Measurements on GeSe0.75S0.25 (alloy, Pnma) find a band gap of 1.27 eV (nanostructure, diffuse reflectance). At the DFT (LDA) level, ordered GeSe0.75S0.25 in No. 160 shows a calculated band gap of 0.15 eV. According to DFT-PBEsol, Fe1 Mn1 Ni1 Pt1 in No. 160 (remark: not the ground state) has a formation energy of 0.08 eV/atom. At the PBE+SOC level, the (010) surface of InI in Cmcm (12.5 Å film) shows a surface energy of 0.05 J/m2. According to HSE06@PBE, a (11-20) thin film of Ca1 Pb1 Te2 (about 9 Å thick ({110} on the underlying cubic axes), with Se for the outermost Te) has a calculated band gap of 2.06 eV. According to DFT (LDA), an isolated sheet of ordered InTe0.5Se0.5 in No. 186 (1 layer) (remark: doubtful) has an ionization energy of 5.56 eV. According to DFT-PBE, Al1 Mg2 O6 Ta1 in No. 225 has a volume of 11.1 Å³/atom. At the DFT-PBEsol level, Si-site Ga (Ga_Si) in β-Si3N4 (16.7% Ga) shows a lattice constant a of 7.755 Å, a lattice constant c of 2.940 Å, a mean distance from the doped site to its 4 nearest neighbours of 1.861 Å and a change in volume per atom of 4.483 %. According to optB88-vdW, the C2 Si1 Ti1(11-20) surface in No. 186 (8.0 Å film) has an electron affinity of 3.68 eV. According to PBE0@PBE, an isolated sheet of ordered In0.5Ga0.5Se in No. 156 (1 layer) has a calculated smallest direct gap of 3.123 eV. According to WC, the Ba1 Hf1 La2 O6(001) surface in No. 14 (4.4 Å film) (remark: doubtful: it includes the strain energy of another functional's geometry) has a surface energy of 1.36 J/m2. At the DFT-PBE level, Co1 Pt1 Si4 in No. 166 shows a lattice constant a of 3.910 Å, a lattice constant c of 19.72 Å, a density of 6.989 g/cm³, a mean distance to the nearest neighbour of 2.341 Å and a shortest distance between two atoms of 2.281 Å. At the DFT-PBE level, Zn-site Mn (Mn_Zn) in schafarzikite-type ZnSb2O4 (1 in 4) shows a lattice constant a of 8.722 Å, a lattice constant c of 6.091 Å, a mean distance from the doped site to its 6 nearest neighbours of 2.169 Å and a change in volume per atom of 0.909 %. According to HSE06@PBE, the ilmenite-type MgSnO3(0001) surface in No. 148 (4.7 Å film) has an electron affinity of 2.16 eV. According to DFT (LDA), the Mg1 Se3 Zn2(11-20) surface in No. 156 (6.1 Å film) (remark: doubtful: it includes the strain energy of another functional's geometry) has a surface energy of 0.55 J/m2. At the DFT-r2SCAN level, the (11-20) surface of Si2CGe in R3m (5.1 Å film) shows a density of states within about 0.2 eV of the Fermi level of 0.270 states/eV per atom. According to DFT-HSE06, the ordered K0.5Na0.5H(110) surface in No. 123 (7.7 Å film) has an electron affinity of 0.63 eV.